{"compound": "Na2Li3Fe5O10", "space_group": "P-1", "method": "r2SCAN", "net magnetization [μB per atom]": 0.25}
{"compound": "Sr2TiSnO6", "space_group": "I4/m", "system": "+1.2% biaxial strain in the (001) plane", "method": "optB88-vdW", "volume per atom [Å³ per atom]": 13.2}
{"compound": "HgZn3S4", "space_group": "P3m1", "system": "(0001) in-plane biaxial strain of -1.5%", "method": "PET-OMat-S (machine-learned potential)", "volume per atom [Å³ per atom]": 21.3}
{"compound": "MgZnO2", "space_group": "P3m1", "system": "-1.5% biaxial strain in the (0001) plane", "method": "r2SCAN", "remark": "doubtful: it includes the strain energy of another functional's geometry", "strain energy [meV/atom]": -2.253}
{"compound": "Ir2Ni6GeSi7", "space_group": "Pm", "system": "-0.5% biaxial strain in the (001) plane", "method": "SevenNet-l3i5 (machine-learned potential)", "strain energy [meV/atom]": 0.379, "mean in-plane stress σ∥ (positive = tensile) [GPa]": -0.956}
{"compound": "HfGeSi4N8", "space_group": "Pm", "system": "uniaxial strain ∥ [010]: +2.25%", "method": "PBEsol", "lattice constant a [Å]": 7.813, "b [Å]": 3.080, "lattice parameter c [Å]": 7.845, "theoretical density [g/cm^3]": 4.737, "average distance from each atom to its closest neighbor [Å]": 1.765, "d_min(Hf–first shell) [Å]": 1.957}
{"compound": "BaPbH6", "space_group": "R-3m", "system": "at 12 gigapascals", "method": "PBEsol", "ΔV/V [%]": -19.80}
{"compound": "MgGa2S2Se2", "space_group": "C2", "system": "(001) in-plane biaxial strain of +2.25%", "method": "PBEsol", "remark": "doubtful", "strain energy [meV/atom]": 5.397}
{"compound": "HfTiN2", "space_group": "P4/mmm", "method": "PET-OMat-S (machine-learned potential)", "Hill shear modulus [GPa]": 140.8, "VRH Young's modulus [GPa]": 358.0, "C11 [GPa]": 443.0, "C12 [GPa]": 208.6, "C13 [GPa]": 130.1, "C33 [GPa]": 527.0}
{"compound": "In2GaAlO6", "space_group": "Cm", "system": "(001) in-plane biaxial strain of -1%", "method": "MACE-MPA-0+D3(BJ) (machine-learned potential)", "volume per atom [Å³ per atom]": 11.6}
{"compound": "SnGe2O6", "space_group": "C2", "system": "(001) in-plane biaxial strain of -2.4%", "method": "HSE06@PBE", "calculated Eg^dir [eV]": 4.498}
{"compound": "LiBiO3 (lithium bismuthate)", "space_group": "R-3c", "system": "at 4 gigapascals", "method": "PBEsol", "ΔV/V [%]": -3.174}
{"compound": "InGaNAs", "space_group": "R3m", "system": "shear strain of +4.5% between the [0001] and [1-100] directions", "method": "PBE", "average distance from each atom to its closest neighbor [Å]": 2.155, "d_min(N–first shell) [Å]": 1.963, "d_max from N to its first coordination shell [Å]": 1.963}
{"compound": "KLaHf2O6", "space_group": "Amm2", "method": "PBEsol", "lattice constant a [Å]": 8.261, "b [Å]": 5.771, "lattice parameter c [Å]": 5.802, "theoretical density [g/cm^3]": 7.576, "average distance from each atom to its closest neighbor [Å]": 2.183}
{"compound": "fluorite-type cobalt disilicide", "space_group": "Fm-3m", "system": "(001) in-plane biaxial strain of -0.5%", "method": "MACE-MPA-0 (machine-learned potential)", "volume per atom [Å³ per atom]": 12.9, "experimental value": "unstrained CoSi2 (Fm-3m): volume 12.87 Å³/atom (diffraction)"}
{"compound": "LiCaAlSb2", "space_group": "Pmmm", "method": "PBE", "volume per atom [Å³ per atom]": 33.6}